Compound  Symmetry  Case  Functional  Remark  Result  experiment
α-germanium telluride  -  -  G0W0 with spin-orbit coupling  -  calculated Eg 0.63 eV  band gap 0.6 eV (distorted rock salt)
SiPCl  Pca2_1, no. 29  -  DFT-HSE06  -  calculated Eg 3.64 eV  -
Ba3CaSb2  Immm, no. 71  -  r²SCAN+rVV10  -  density ρ 4.78 g/cm^3; cohesion energy 3.50 eV atom⁻¹; total density of states (TDOS) at EF 0.37 per eV per atom  -
WMoTe4  Pmma, no. 51  -  r²SCAN+D4  -  enthalpy of formation -0.20 eV atom⁻¹  -
Rh2Ge3Te3  R-3, no. 148  -  DFT-r2SCAN  -  mean atomic volume 22.8 Å³ per atom  -
Na2CdCl4  Pbam, no. 55  temperature: 300  r²SCAN+rVV10  -  four-phonon scattering fraction for heat-carrying modes at room temperature from the Boltzmann transport equation with r2SCAN 15 %; κ-weighted median phonon MFP (r2SCAN, BTE, 300 K) 7.5 nm  -
dolomite-type barium titanium borate  -  -  DFT-r2SCAN  -  density ρ 4.18 g/cm^3; ΔE vs. competing phases -9 meV per atom; cohesion energy 6.67 eV atom⁻¹  -
KVW3O12  P1  -  DFT-r2SCAN  -  enthalpy of formation -2.37 eV atom⁻¹  -
ZrTiNi3Pt3  P6_3/mmc, no. 194  -  DFT-r2SCAN  -  mean atomic volume 14.1 Å³ per atom  -
(C4H5O2N3)(NH3)  P1, no. 1  -  HSE06+D3  -  mean atomic volume 8.8 Å³ per atom  -
SrTh2N2F4  P-3m1  -  r²SCAN, of the electrons alone  -  n 1.968; birefringence Δn 0.270  -
La3Ru  Pnma, no. 62  -  r²SCAN, from the Fermi surface  -  mean plasma energy ħω_p 1.78 eV  -
CaGeP2S6  P21  start: r²SCAN  G0W0 from r²SCAN  -  lowest direct r2SCAN+G0W0 bandgap 3.49 eV; offset of the smallest direct gap above the band gap in G0W0 starting from r2SCAN 0.08 eV  -
MgIn2  P4/mmm, no. 123  -  DFT-r2SCAN  -  calculated Eg 0.00 eV  -
TlAlTe2  I-42d, no. 122  -  DFT-HSE06  -  calculated Eg 2.22 eV  -
NbFeSb (niobium iron antimonide)  F-43m, no. 216  -  PBEsol, at 300 K with vibrations  -  vibrationally corrected PBEsol equilibrium volume at room temperature 17.14 Å³ per atom  -
CsLa5Te8  C2/m  -  r²SCAN+rVV10  -  mean atomic volume 42.2 Å³ per atom  -
Li2GaAlO4  Pc, no. 7  -  G0W0 from r²SCAN, before the exciton  -  calculated G₀W₀ quasiparticle gap (excitonic effects neglected) 7.48 eV  -
Zn2(NH2)Br3  Pc  -  DFT-r2SCAN  -  electronic dielectric permittivity εel (r2SCAN meta-GGA) 3.40  -
ZrI (zirconium monoiodide)  R-3m, no. 166  -  r²SCAN+rVV10  -  plasmonic quality factor −ε1/ε2 at 633 nm 0.00; optical reflectance for 633 nm light 35 %; T_vis (daylight, 10 nm thick film) 33 %; absolute reflectance anisotropy between polarizations at 633 nm 1 points  -
Tl2Te2Se  Pnma, no. 62  -  DFT-r2SCAN  -  density ρ 7.27 g/cm^3; ΔE vs. competing phases 25 meV per atom; cohesion energy 2.49 eV atom⁻¹  -
hexagonal antiperovskite Ba3BiN  -  -  r²SCAN+rVV10  -  magnetic moment per atom 0.00 μB per atom  -
SrLaON  P4/mmm  -  DFT-HSE06  -  mean atomic volume 17.8 Å³ per atom  -
K2SnS3 (potassium trithiostannate)  Cmc2_1, no. 36  -  r²SCAN+rVV10  without LO-TO splitting  highest-frequency Γ mode without LO–TO splitting 383 cm⁻¹  -
SbAsO4  P2_1/m, no. 11  -  DFT-HSE06  -  mean atomic volume 16.3 Å³ per atom  volume 14.65 Å³/atom (diffraction)
TaNb2Ge  P4_2/mmc, no. 131  -  anisotropic Eliashberg theory in r²SCAN  -  Tc within anisotropic Migdal-Eliashberg theory at the r2SCAN level 17.8 K  -
ScNb7  Im-3m, no. 229  -  DFT-r2SCAN  -  calculated Eg 0.00 eV  -
LiTaSiO5  Cc, no. 9  -  DFT-r2SCAN  -  enthalpy of formation -2.99 eV atom⁻¹  -
LuWSe2Br3  P3, no. 143  -  r²SCAN+rVV10 with independent particles and HSE06's gap  -  electronic contribution to the relative permittivity at the independent-particle level 6.32; difference in optical absorption threshold between polarizations 1.40 eV; photovoltaic efficiency limit for an absorber thickness of 500 nm 25.6 %; α at λ = 589 nm 6.15 per μm  -
SrRu2P2  I4/mmm, no. 139  -  DFT-r2SCAN  -  ρph(300 K) along the best-conducting direction (r2SCAN) 22.21 uOhm cm; r2SCAN electrical resistivity anisotropy ratio (max/min) 1.13; electrical resistivity due to phonon scattering at 77 K, calculated with Ziman's formula and the r2SCAN functional 3.45 uOhm cm; phonon-limited temperature coefficient of resistivity α (r2SCAN, 300 K) 0.38 % per K; Drude transport lifetime τtr at room temperature 14.7 fs; Drude plasma frequency calculated with r2SCAN 3.80 eV  -
Zr3CuAl5  P-3m1, no. 164  -  DFT-r2SCAN  -  fraction of incident solar radiation absorbed by a flat surface 45 %; plasmonic quality factor −ε1/ε2 at 300 nm 0.00; optical reflectance for 300 nm light 45 %; T_vis (daylight, 10 nm thick film) 20 %; absolute reflectance anisotropy between polarizations at 300 nm 1 points; second-highest principal plasma energy divided by the highest 1  -
Li2SO4·H2O  P2_1, no. 4  -  DFT-r2SCAN  -  density ρ 2.08 g/cm^3; ΔE vs. competing phases -2 meV per atom; cohesion energy 4.24 eV atom⁻¹  density 2.06 g/cm³ (monoclinic, single crystal, 298 K)